DFT results

monoclinic Li₂Mn₃Fe₂O₁₀ (#8), element: Fe
functional: PBEsol+U+V
mean U_LR: 6.33 eV
average metal–ligand intersite Hubbard V from linear response: 1.19 eV
d-state share of the valence band edge calculated with PBEsol+U+V: 21 %

hexagonal RuRh₃B₄ (#187)
functional: r2SCAN
magnetic moment per atom: 0.00 μB/atom

cubic RaBiO₃ (#221)
functional: r2SCAN
magnetic moment per atom: 0.00 μB/atom

K2NiO3 (C2/c)
functional: r²SCAN+U
volume per atom: 14.9 Å³/atom

monoclinic FePS (#14)
functional: r²SCAN+rVV10
calculated density: 5.03 g/cc
signed distance to the hull of all other phases (positive above): -21 meV per atom
cohesive energy per atom: 4.39 eV/atom
observed: density 4.84 g/cm³ (arsenopyrite type, 298 K, X-ray density)

tetragonal Ce₂Ta₅O₉ (#123)
functional: PBE
volume per atom: 13.1 Å³/atom

beta-aluminium titanate (#63)
functional: HSE06
calculated smallest direct gap: 5.01 eV

tetragonal K₃PO₄ (potassium orthophosphate) (#121)
functional: HSE06
calculated smallest direct gap: 5.57 eV

cristobalite-like GeSe2 (I-42d)
functional: HSE06
calculated band gap: 2.37 eV
observed: GeSe2 (amorphous): optical gap 2.2 eV (optical absorption)

trigonal KFe₃SiO₇ (#143)
functional: r²SCAN+U
magnetic moment per atom: 0.42 μB/atom

orthorhombic NaRhSnO₄ (#74)
functional: r2SCAN
volume per atom: 12.7 Å³/atom

monoclinic KNaMn₂O₄ (#6)
functional: r²SCAN+U
formation enthalpy: -1.96 eV/atom

Mn6Ir2N (P4/mmm)
functional: r2SCAN
maximum on-site magnetic moment: 3.72 μ_B
μ_0M: 0.00 T
Fermi-level spin polarization magnitude: 0.0 %
lowest energy among non-FM spin configurations, referenced to FM: -359 meV per magnetic atom

tetragonal LiCa₁₀Al (#139)
functional: r2SCAN
magnetic moment per atom: 0.00 μB/atom

tetragonal ordered Hg₀.₅Zn₀.₅Te (#115)
functional: PBE
magnetic moment per atom: 0.00 μB/atom

cubic La₃Sn (#221)
functional: PBE
formation enthalpy: -0.48 eV/atom

hexagonal LaRhIn (#189), NM calculation
functional: r2SCAN
bulk modulus: 91 GPa

orthorhombic TcCl₄ (technetium(IV) chloride) (#64)
functional: r²SCAN+rVV10
maximum on-site magnetic moment: 1.81 μ_B
μ_0M: 0.00 T
lowest energy among non-FM spin configurations, referenced to FM: -57.6 meV per magnetic atom

trigonal Mo₃SeCl₇ (#156)
functional: rev-vdW-DF2
formation enthalpy: -1.03 eV/atom

monoclinic KCuAu₂S₂ (#13)
functional: HSE06
calculated smallest direct gap: 2.44 eV

CsAgCl2 (P4/nmm)
functional: r²SCAN+rVV10
formation enthalpy: -1.51 eV/atom

monoclinic ZrCl₂ (zirconium(II) chloride) (#12)
functional: r²SCAN+D4
magnetic moment per atom: 0.00 μB/atom

La2MoO6 (I-42m)
functional: r²SCANh
calculated band gap: 4.86 eV
observed: band gap 3.65 eV (powder, absorption edge from reflection spectrum)

orthorhombic Mn₃Co₂ZnSb₃ (#44)
functional: r2SCAN
volume per atom: 17.7 Å³/atom